Q: What does r2SCAN+rVV10 give for a (001)-oriented surface of PtPd₄Cu₄ (space group I4/mmm) (thickness t = 3.7 Å) (remark: doubtful: it includes the strain energy of another functional's geometry)?
A: The surface energy σ is 2.06 J/m^2.

Task: estimate the DFT (PBEsol) result for a (11-20)-oriented surface of EuAuAs (space group P6₃/mmc) (thickness t = 8.8 Å).
Answer: net magnetization 2.31 Bohr magnetons per atom

Q: What does rVV10 give for a sheet of TaSiTe (space group P4/nmm) (1 layer)?
A: The cleavage energy is 0.52 J/m^2.

Task: estimate the BEEF-vdW result for a (110)-oriented surface of La₂AgCu (space group Pmc2₁) (thickness t = 11.0 Å).
Answer: workfunction 3.88 eV

Task: estimate the r2SCAN meta-GGA result for the (110) surface of In3Te (space group P4/mmm) (8.3 Å film).
Answer: surface energy σ 0.27 J/m^2

Q: What does r2SCAN meta-GGA give for Cu₂ZnGeTeSe₃ (space group P1) (remark: doubtful: the gap is so narrow that the bands may be inverted)?
A: The average electron effective mass is 0.05 m_e.

Task: estimate the HSE06 hybrid DFT result for a Ti_Sc center in CsSc₂F₇ (space group Cmmm) (1 out of 8).
Answer: unit-cell parameter a 6.507 Å, b-axis length 11.18 Å, unit cell dimension c 4.110 Å, average distance from the dopant site to its 7 nearest neighbors 2.066 Å and lattice volume change on a per-atom basis -0.496 %

Task: estimate the HSEsol+SOC result for the (110) surface of MgZrCo2 (space group Fm-3m) (8.6 Å film) (remark: doubtful: it includes the strain energy of another functional's geometry).
Answer: surface energy σ 2.40 J/m^2

Q: What does r2SCAN meta-GGA give for a (10-10)-oriented surface of Fr₂ThI₆ (space group P-3m1) (thickness t = 21.8 Å)?
A: The IP is 5.82 eV.

Task: estimate the r2SCAN meta-GGA result for CdZn₃S₂Se₂ (space group Amm2).
Answer: E_form -0.85 eV atom⁻¹

Q: What does HSEsol give for the (100) surface of Ti2NbGe2 (space group P4/mbm) (13.6 Å film)?
A: The workfunction is 4.18 eV.

Task: estimate the DFT (PBEsol) result for the (110) surface of Rb2HgO2 (space group I4/mmm) (11.6 Å film).
Answer: conduction band minimum below the vacuum level 1.71 eV

Task: estimate the HSE06 hybrid DFT result for neutral vanadium on the Ge site in VW₄Ge₂Si₈ (space group Fmm2) (45 atoms/cell).
Answer: DOS within ~0.4 eV of E_F 0.180 states/eV per atom

Task: estimate the r2SCAN+SOC result for a neutral Va_B center in BaRh₂B₂ (space group I4/mmm) (25 atoms/cell).
Answer: DOS within ~0.4 eV of E_F 0.363 states/eV per atom

Task: estimate the r2SCAN meta-GGA result for Hf2ZrTiO2 (space group C2/m).
Answer: mass per unit volume 9.913 g cm⁻³, mean nearest-neighbour distance 2.269 Å, unit-cell parameter a 10.21 Å, b-axis length 6.326 Å, unit cell dimension c 7.482 Å and conventional-cell β 132.9 deg

Task: estimate the r2SCAN meta-GGA result for a (10-10)-oriented surface of Y₂Pd₆Sb₃ (space group P-62m) (thickness t = 6.6 Å).
Answer: surface energy σ 1.05 J/m^2

Task: estimate the PET-OMat-S (machine-learned potential) result for Si substituting for Fe in bcc Fe (space group Im-3m) (1 in 32).
Answer: ΔE_sub -1.25 eV

Task: estimate the r2SCAN meta-GGA result for a neutral As vacancy (site 1 of 3) in Ba2Ag6As5 (space group I4/mmm) (26-atom cell).
Answer: DOS within ~0.4 eV of E_F 0.264 states/eV per atom

Q: What does DFT (PBEsol) give for a Se_B center in Ir₃NiB₃ (space group R-3) (Se doping level: 8.33%)?
A: The DOS within ~0.4 eV of E_F is 0.406 states/eV per atom.

Q: What does DFT (PBEsol) give for MgCu2SiS2TeSe (space group Cm)?
A: The VRH shear modulus G is 24.75 GPa, the Young's modulus (Voigt–Reuss–Hill average) is 66.32 GPa, the highest Γ-point phonon frequency of the simulation cell is 446.6 cm⁻¹, the E_mix (ref. MgCu₂SiS₂Se₂ and MgCu₂SiS₂Te₂, both Fmm2) is 3.244 meV per atom, the isotropic Poisson ratio (VRH) is 0.340 and the polycrystalline longitudinal elastic wave velocity v_l is 4.781 km/s.

Q: What does PET-OMat-S+D3(BJ) (machine-learned potential) give for a neutral Va_In center (site 2 of 5) in In₅NP₄ (space group Cm) (30-atom cell, chemical potentials of the pure elements)?
A: The energy of formation is 3.82 eV.

Task: estimate the DFT (PBEsol) result for the (100) surface of ScRhSi3 (space group Cmmm) (3.9 Å film).
Answer: workfunction 4.59 eV

Task: estimate the HSE12s result for a neutral Cᵢ center in Ba₈Sr₆Ir (space group R-3) (30 atoms/cell).
Answer: DOS within ~0.4 eV of E_F 1.024 states/eV per atom

Task: estimate the rev-vdW-DF2 result for a sheet of TaSe2 (space group P-6m2) (4 layers).
Answer: calculated band gap 0.00 eV
As measured, bulk TaSe2 (P63/mmc) has a band gap of 0 eV (a metal, no gap).